## γ-germanium(IV) nitride
revPBE results
bulk modulus: 203 GPa
observed: bulk modulus 322 GPa (laser ultrasonics)

## δ-dinickel silicide
HSE06, Reuss's bound, as under hydrostatic pressure results
bulk modulus: 184 GPa
observed: bulk modulus 147 GPa (orthorhombic Pbnm, x-ray diffraction)

## rhombohedral B4C (space group R-3m)
PET-OMAD, Reuss's bound at 300 K, on a structure that the potential relaxed and DFT didn't results
bulk modulus: 206 GPa
observed: bulk modulus 241 GPa (polycrystal, 295 K, ultrasonic pulse-echo overlap)

## lithium metagermanate (Li2GeO3) (space group Cmc2_1)
vdW-DF3-opt2 results
bulk modulus: 73 GPa

## zinc-blende InP (space group F-43m)
HSEsol results
bulk modulus: 74 GPa
observed: bulk modulus 71 GPa (cubic)

## nickelphosphide (trinickel phosphide)
PBEsol, Reuss's bound at 300 K, on the crystal relaxed again in that results
bulk modulus: 217 GPa
observed: bulk modulus 195 GPa (295 K, synchrotron XRD in a diamond anvil cell with neon)

## dwornikite (NiSO4·H2O)
vdW-DF3-opt2 results
bulk modulus: 72 GPa
observed: bulk modulus 63.4 GPa (single crystal, single-crystal XRD in a diamond-anvil cell to 2.3 GPa)

## pyrite-type manganese disulfide
HSE06 hybrid DFT results
bulk modulus: 66 GPa
observed: bulk modulus 65.9 GPa (pyrite, powder, 300 K, synchrotron XRD in diamond anvil cell)

## dolomite calcium magnesium carbonate (space group R-3)
r²SCAN+D3, Reuss's bound, as under hydrostatic pressure results
bulk modulus: 97 GPa
observed: bulk modulus 94.9 GPa (dolomite)

## dilithium tetraborate (Li2B4O7) (space group I4_1cd)
r²SCAN+rVV10 results
bulk modulus: 45 GPa

## lithium strontium aluminum fluoride (LiSrAlF6) (space group P-31c)
revPBE results
bulk modulus: 52 GPa

## cubic BAs (space group F-43m)
RPBE results
bulk modulus: 125 GPa
observed: bulk modulus 148 GPa (cubic)